## LuH2Cl (space group R-3m)
optPBE-vdW results
m_e*: 0.76 m0

## Zn4CdSe3Te2 (space group Imm2)
Stillinger-Weber (force field) results
remark: without LO-TO splitting
highest-frequency Γ mode without LO–TO splitting: 320 cm⁻¹

## CoRh2Hf (space group P4/mmm)
HSE12 results
theoretical band gap: 0.0 eV

## Hf4AsN2S (space group P-6m2)
PET-OMat-S (machine-learned potential) results
formation enthalpy: -1.4 eV/atom

## Ge3SeTe2 (space group Immm)
DFT-r2SCAN results
formation enthalpy: 0.0 eV/atom

## Ni2V3 (space group I4/mmm), uniaxially strained by +2% along [001], zero transverse strain
DFT-HSE06 results
density of states N(E) averaged over approximately E_F ± 0.2 eV: 0.654 states/eV per atom

## gamma'-MoC (space group P63/mmc), at 12 GPa
DFT-r2SCAN results
volume change: -3.109 %

## HfSi2C3 (space group P3m1)
LAK results
theoretical band gap: 1.4 eV

## Pt2Ge2TeS (space group P21)
DFT-r2SCAN results
lowest zone-centre optic mode frequency (negative when imaginary): 91.54 cm⁻¹

## La2B2O4SeS (space group Cm)
SevenNet-0 (machine-learned potential) results
polycrystalline shear modulus in the Voigt-Reuss-Hill approximation: 12.79 GPa
Young's modulus E in the Hill approximation: 35.07 GPa
Hill-averaged Poisson ratio: 0.371
polycrystalline longitudinal elastic wave velocity v_l: 4.199 km s⁻¹
speed of sound (shear waves, polycrystal): 1.901 km s⁻¹
Debye temperature from elastic constants: 226.8 K

## SnGe5N8 (space group F-43m), +1.6% biaxial strain in (001), no Poisson relaxation
DFT-HSE06 results
theoretical band gap: 2.6 eV

## Ga2AgNaTe4 (space group I-4), -0.75% (001) biaxial strain
DFT-r2SCAN results
lowest zone-centre optic mode frequency (negative when imaginary): 26.62 cm⁻¹

## B1 ZnO, +0.75% [001] uniaxial strain
DFT-HSE06 results
theoretical minimum direct energy gap: 3.812 eV
experimental value: unstrained ZnO (P63mc): band gap 3.37 eV (powder, 10 K, photoluminescence)

## ScZrCuZn (space group P4mm), on the lattice of ScZrAuZn
DFT-r2SCAN results
mean NN distance: 2.889 Å
mean Cu-site bond distance (CN = 14): 3.084 Å

## Mo3Ta2Ti (space group Cmm2)
DFT-PBEsol results
lowest zone-centre optic mode frequency (negative when imaginary): 53.99 cm⁻¹
electron-phonon coupling strength λ: 1.190
average distance an electron travels between collisions at 300 K: 4.028 nm

## CsBrF2 (space group Pnnm), at 8 GPa
PET-MAD-S 1.6+D3(BJ) (machine-learned potential) results
V/N: 20 Å^3/atom